Computed values

r2SCAN run on Mo₃InTe₃ (space group P6₃/m) finished: volume = 26.3 Å³/atom
EAM (force field) run on gamma-TiCu (space group P4/nmm) finished: volume = 14.8 Å³/atom [lab value: volume 14.22 Å³/atom (diffraction)]
r2SCAN run on ScCuS₂ (space group P3m1), at 3 gigapascals finished: computed smallest direct gap = 1.871 eV [lab value: ScCuS2 (P3m1) at ambient pressure: smallest direct gap 2.3 eV (optical absorption)]
PBEsol run on ordered Sc₀.₇₅In₀.₂₅N (space group R3̄m), at 10 gigapascals finished: lattice constant a = 3.161 Å, lattice constant c = 30.62 Å, density = 5.748 g/cm³, mean distance to the nearest neighbour = 2.213 Å, shortest distance from Sc to its first shell of neighbours = 2.194 Å, longest distance from Sc to its first shell of neighbours = 2.223 Å
PBEsol run on AlTiNbO6 (space group P42nm), +1% uniaxial strain along [110] finished: energy relative to the unstrained cell = 1.131 meV/atom, uniaxial stress, positive in tension = 3.911 GPa
WC run on NbCo₂Ni (space group P4/mmm) finished: formation energy = -0.26 eV/atom
PBE run on NbMo₂ (space group P3̄m1), +3% [11̄00]/[0001] shear strain finished: mean distance to the nearest neighbour = 2.753 Å, shortest distance from Mo to its first shell of neighbours = 2.748 Å, longest distance from Mo to its first shell of neighbours = 2.803 Å
PBE run on LiMg₆AlO₈ (space group P4/mmm) finished: volume = 9.3 Å³/atom
PBEsol run on CdTiPAs (space group R3m), +1% equibiaxial strain in (0001) finished: volume = 24.2 Å³/atom
PET-OMat-S (machine-learned potential) run on MoTiCN (space group P4/mmm) (remark: without LO-TO splitting) finished: highest zone-center phonon = 548 cm-1
PBEsol run on Fe₂CoPd (space group P4/mmm), uniaxial [001] strain of -3.6% finished: density of states within about 0.2 eV of the Fermi level = 0.730 states/eV per atom, mean Fermi velocity = 3.322 10⁵ m/s, spin polarisation near the Fermi level = -61.19 %, largest spin moment on one atom = 2.796 μB
MACE-MPA-0 (machine-learned potential) run on NaLiTa₂O₆ (space group R3) finished: bulk modulus = 103 GPa
PBE run on LaTaTe (space group P4/nmm), at 2 gigapascals finished: volume = 28.5 Å³/atom
r2SCAN run on Fe₂PtPd (space group P4/mmm), -3% equibiaxial strain in (100) finished: magnetic moment = 1.74 μB/atom
PBEsol run on low quartz (silica) finished: lattice constant a = 4.958 Å, lattice constant c = 5.453 Å, density = 2.578 g/cm³, mean distance to the nearest neighbour = 1.621 Å, shortest distance from Si to its first shell of neighbours = 1.621 Å, longest distance from Si to its first shell of neighbours = 1.625 Å [lab value: a = 4.91, c = 5.41 Å (quartz, powder, natural mineral in iron ore, XRD Rietveld refinement), density 2.66 g/cm³ (quartz, specific gravity)]
PBEsol run on wurtzite beryllium oxide (space group P6₃mc), uniaxial [112̄0] strain of +3% (remark: without LO-TO splitting) finished: highest zone-center phonon = 858 cm-1 [lab value: unstrained BeO (bromellite, P63mc): highest zone-centre phonon 1097 cm⁻¹ (Raman)]
GW (G0W0 from PBE) run on anatase (titanium dioxide), +2% equibiaxial strain in (001) finished: computed band gap = 3.37 eV [lab value: unstrained TiO2 (anatase, I41/amd): band gap 3.23 eV]
PET-OMat-S (machine-learned potential) run on Nb6AlIn (space group Pm-3) finished: longitudinal speed of sound in a polycrystal = 4.588 km/s, transverse speed of sound in a polycrystal = 1.541 km/s, elastic Debye temperature = 197.9 K
MACE-MPA-0 (machine-learned potential) run on Sc2AlGaO6 (space group Cm) finished: lowest optical phonon at the zone centre (negative if imaginary) = 55.81 cm⁻¹
PBE run on Sn3V2O8, sheet finished: ionization potential = 5.65 eV
EAM (force field) run on Cu (space group Fm-3m) finished: longitudinal speed of sound in a polycrystal = 4.774 km/s, transverse speed of sound in a polycrystal = 2.332 km/s, elastic Debye temperature = 342.4 K [lab value: longitudinal speed of sound 4759 m/s, or 4.759 km/s (fcc, bulk waves), transverse speed of sound 2325 m/s (293 K), Debye temperature 315 K (fcc)]
PBEsol run on MnFeCo3Ni3 (space group P4mm), +2.25% biaxial strain in the (001) plane finished: magnetic moment = 1.39 μB/atom
AM05 run on fluorite-type PtSn₂ (space group Fm3̄m) finished: bulk modulus = 107 GPa
PBE run on ordered ZrS₀.₅Se₁.₅ (space group P3m1) (remark: doubtful) finished: density of states within about 0.2 eV of the Fermi level = 0.201 states/eV per atom